Simulation summary

| Crystal | Space group | Case | Method | Remark | Result | measured |
|---|---|---|---|---|---|---|
| niccolite (NiAs) | - | - | WC+SOC | doubtful | ⟨v<sub>F</sub>⟩ 5.341 10⁵ m/s | - |
| Nb3WAl2C2 | P3m1 | - | DFT-PBEsol | - | crystallographic density D<sub>x</sub> 8.018 g cm⁻³; average distance from each atom to its closest neighbor 2.314 Å; a-axis length 3.070 Å; unit cell dimension c 13.72 Å; average distance from the Nb site to its 3 nearest neighbors 2.166 Å | - |
| CuInO<sub>2</sub> | I-42d | - | PET-OMAD-S (machine-learned potential) | - | volume 14 Å³ per atom | CuInO2 (R-3m): volume = 13.60 Å³/atom (diffraction) |
| 2H-Si | - | uniaxial [11-20] strain of +1% | MS2 | - | calculated band gap 0.7 eV | unstrained Si (4-layer polytype, P63/mmc): band gap = 1.2 eV (optical transmission) |
| antiperovskite Sc<sub>3</sub>InN | - | - | DFT-PBEsol | - | volume 17 Å³ per atom | volume = 17.60 Å³/atom (diffraction) |
| MoWC<sub>2</sub> | P-3m1 | - | DFT-PBEsol | - | crystallographic density D<sub>x</sub> 12.23 g cm⁻³; average distance from each atom to its closest neighbor 2.193 Å; a-axis length 2.892 Å; unit cell dimension c 5.696 Å; average distance from the W site to its 6 nearest neighbors 2.192 Å | - |
| HfC<sub>2</sub> | P6/mmm | - | DFT-PBEsol | - | DOS near E<sub>F</sub> (about ±0.2 eV) 0.273 states/eV per atom; ⟨v<sub>F</sub>⟩ 8.927 10⁵ m/s | - |
| KVF<sub>3</sub> | Pm-3m | in the KMgF<sub>3</sub> lattice | RPBE | - | magnetization M 0.6 μB per atom | - |
| LiI | P6<sub>3</sub>mc | applied [11-20]–[0001] shear of +4.5% | DFT (r2SCAN) | doubtful: the cells may differ in a second way, such as a distortion that only some of them made, so their differences needn't come from the stated change | strain energy 1.673 meV/atom; shearing stress (τ) 0.226 GPa | - |
| NbSiAs | P4/nmm | +2% isotropic strain within the (001) plane | DFT-PBEsol | - | a-axis length 3.544 Å; unit cell dimension c 7.795 Å; crystallographic density D<sub>x</sub> 6.646 g cm⁻³; average distance from each atom to its closest neighbor 2.625 Å; shortest As–neighbor distance in the first coordination shell 2.705 Å; longest center-to-vertex distance in the As coordination polyhedron 3.071 Å | unstrained NbSiAs (P4/nmm): a = 3.491, c = 7.899 Å (diffraction) |
| Cs<sub>3</sub>BrCl<sub>2</sub> | P-3m1 | - | PBE0@PBE | - | calculated band gap 7.1 eV | - |
| fluoroperovskite CsCaF<sub>3</sub> | - | P = 2 GPa | DFT-PBEsol | - | calculated band gap 7.3 eV | - |